First-principles data

NpNi2Ge2 in I4/mmm, (100) surface, 4.0 Å film; PBEsol+SOC (remark: not the ground state); electron work function 4.3 eV
LiRuF6 in P312; DFT (PBEsol); maximum site-projected spin moment 2.058 μB
LaPdGa in P-62m; DFT (r2SCAN); lattice parameter along the a axis 7.300 Å; c 4.232 Å
Zr2RhNi6 in C2/m, (001)-oriented surface, 6.0 Å thick film; SevenNet-l3i5 (machine-learned potential); surface energy σ 1.6 J/m^2
Ni6Cu5Al in Immm, (001)-oriented surface, 5.3 Å thick film; hybrid DFT (HSE06) (remark: doubtful: it includes the strain energy of another functional's geometry); surface energy σ 1.8 J/m^2
Pu2Ni2Sn in P4/mbm, (100) surface, 3.5 Å film; PBEsol+SOC (remark: not the ground state); net magnetization 2.0 μB per atom
CoPt2Cu in P4/mmm, (110) surface, 5.7 Å film; DFT-LDA (remark: doubtful: it includes the strain energy of another functional's geometry); surface energy σ 2.9 J/m^2
Ti3WIr2, (110)-cut slab, film thickness ~9 Å, {110}-oriented with respect to the parent cubic axes, Rh in place of the outermost Ir; DFT (r2SCAN); DOS near EF (about ±0.2 eV) 0.863 states/eV per atom
Al2PAs in Pca21, neutral P vacancy, 32-atom cell, from the pure elements; DFT-LDA (remark: doubtful: it includes the strain energy of another functional's geometry); formation energy 3.1 eV
ordered Hg0.4Zn0.6S in Cm, Au(Zn) (site 3 of 3), substitution level 1/9; DFT (PBEsol); substitution energy 2.5 eV
ordered Hf0.25Zr0.75S2 in P2/m, two-dimensional (2D) nanosheet, layer count 1; rev-vdW-DF2; electron affinity 5.4 eV
ordered Sc0.375In0.25Al0.375N in P3m1; DFT (PBEsol); arithmetic mean of the Voigt and Reuss shear moduli 59.43 GPa; polycrystalline Young's modulus (Hill) 158.5 GPa; C11 249.8 GPa; C12 116.5 GPa
HfZrCoSi2 in C2/m; PET-OMat-S (machine-learned potential); volume per atom 16 Å³/atom
Au2ZnGa2 in P63/mmc, Cu substituting for Au, 1 in 12; hybrid DFT (HSE06); substitution energy 0.6 eV
Co2PdNi4 in R-3m; DFT-LDA; net magnetization 0.9 μB per atom
hcp Al in P63/mmc, Sn substituting for Al, 1 in 48; mBEEF (remark: doubtful: it includes the strain energy of another functional's geometry); substitution energy 0.7 eV
Ba3InSb2O9 in P-3m1, Cs(Ba) (site 1 of 2), dopant: Cs, 16.7%; DFT (PBEsol); DOS near EF (about ±0.4 eV) 0.037 states/eV per atom
Ca5Ag in P4/mmm, (101)-oriented surface, 11.0 Å thick film; hybrid DFT (HSE06); electron work function 2.8 eV
Cr3Rh4 in I4/mmm; DFT (PBEsol); volume per atom 13 Å³/atom
TiMoAl2 in Imm2, (010)-oriented surface, 10.5 Å thick film; DFT (PBEsol); surface energy σ 2.0 J/m^2
Ag2HgSnSSe3 in Cm; LC-ωPBE; calculated largest energy gap near the Fermi level 4.926 eV; calculated HOMO-LUMO gap 4.926 eV
Ca2PtPdSn4 in Amm2; HISS; DOS near EF (about ±0.4 eV) 0.264 states/eV per atom
V3W3Ge2 in R32, (10-10)-oriented surface, 9.8 Å thick film; DFT (r2SCAN); electron work function 4.2 eV
MoCo2Al in P4/mmm, (110)-oriented surface, 3.8 Å thick film; hybrid DFT (HSE06); DOS near EF (about ±0.2 eV) 0.577 states/eV per atom
NaSO4 in P-1; DFT (PBEsol); volume per atom 13 Å³/atom; vs expt.: volume 12.66 Å³/atom (150 K, diffraction)
Mg2Cd4S3Se3 in P2/m, neutral Vac(Mg), 24-site supercell, all Δμ = 0 relative to the elemental phases; mBEEF (remark: doubtful: it includes the strain energy of another functional's geometry); formation energy 4.4 eV
Co2AuTe4 in I4_1/amd; WC; DOS near EF (about ±0.4 eV) 0.491 states/eV per atom
IrSbAs, (001) film, about 9 Å thick (on the ordered crystal's own axes), with P for the outermost As; vdW-DF-cx; DOS near EF (about ±0.2 eV) 0.412 states/eV per atom
potassium hexafluoroplatinate(V) in R-3, (11-20)-oriented surface, 11.2 Å thick film; N12; DOS near EF (about ±0.2 eV) 1.467 states/eV per atom
TaMoSi in P-62m, (10-10)-oriented surface, 17.9 Å thick film; DFT (PBEsol); DOS near EF (about ±0.2 eV) 0.477 states/eV per atom
CaLa2Zn in P4mm, (110)-oriented surface, 12.9 Å thick film; DFT (PBEsol); electron work function 2.9 eV
Sr8Ca in I4/mmm, (100)-oriented surface, 12.4 Å thick film; hybrid DFT (HSE06); electron work function 2.6 eV